UB4 [P4/mbm] by LDA => U spin magnetic moment ms 0.00 μ_B
SnCu2Tl2S4 [Ibam] by r2SCAN+D3 => volume per atom 22.4 Å³ per atom; vs expt.: volume = 22.58 Å³/atom (175 K, diffraction)
cubic zirconium(IV) oxide [Fm-3m] by vdW-DF3-opt2 => ΔEf -3.63 eV per atom; vs expt.: ZrO2 (baddeleyite, P21/c): formation enthalpy = -258.2 kcal/mol
nickel monoboride [Cmcm] by revPBE+D3 => ΔEf -0.31 eV per atom; vs expt.: formation enthalpy = -46 kJ/mol, or -0.2384 eV/atom (quoted from thermochemical reference data)
hcp Tm [P63/mmc] by r2SCAN => length of lattice vector a 3.530 Å, lattice parameter c 5.675 Å; vs expt.: a = 3.538, c = 5.554 Å (α, 298 K)
orthorhombic calcium zirconium trioxide [Pnma] by r2SCANh => calculated smallest direct band-gap energy Eg,dir 5.47 eV
LiNb3O8 [P21/c] by r2SCAN+D4 => volume per atom 11.4 Å³ per atom; vs expt.: volume = 11.40 Å³/atom (diffraction)
monoclinic copper difluoride [P21/c] by PBE => ΔEf -1.52 eV per atom; vs expt.: formation enthalpy = -542.7 kJ/mol (298 K)
CaTiSiO5 [C2/c] by optB88-vdW => shear modulus of a randomly oriented polycrystal 69.1 GPa, isotropic Young's modulus 176 GPa, isotropic Poisson's ratio 0.274, C11 200 GPa, C12 77.1 GPa, C13 62.7 GPa
palmierite-type barium orthovanadate by B3LYP => calculated smallest direct band-gap energy Eg,dir 5.84 eV; vs expt.: optical gap = 4.0 eV (rhombohedral, fundamental absorption boundary, optical absorption)
calcium boride [Pm-3m] by r2SCAN+D3 => ΔEf -0.48 eV per atom; vs expt.: formation enthalpy = -28.6 kcal/mol, or -0.177 eV/atom (298 K)
lawrencite (iron dichloride) [R-3m] by optB88-vdW => Fe spin magnetic moment ms 3.47 μ_B; vs expt.: ordered moment = 4.4 μB (hexagonal, for Fe, neutron diffraction)
D03 triiron aluminide by revPBE+D3 => length of lattice vector a 5.669 Å; vs expt.: a = 5.78 Å (face-centred cubic)
HfAu [P4/nmm] by r2SCAN => length of lattice vector a 3.488 Å, lattice parameter c 6.331 Å; vs expt.: a = 3.46 Å (TiCu type (B11))
In2Eu3P4 [Pnnm] by BLYP => Eu spin magnetic moment ms 6.79 μ_B
Ti2Sm2O5S2 [I4/mmm] by vdW-DF2 => volume per atom 16.4 Å³ per atom; vs expt.: volume = 15.22 Å³/atom (diffraction)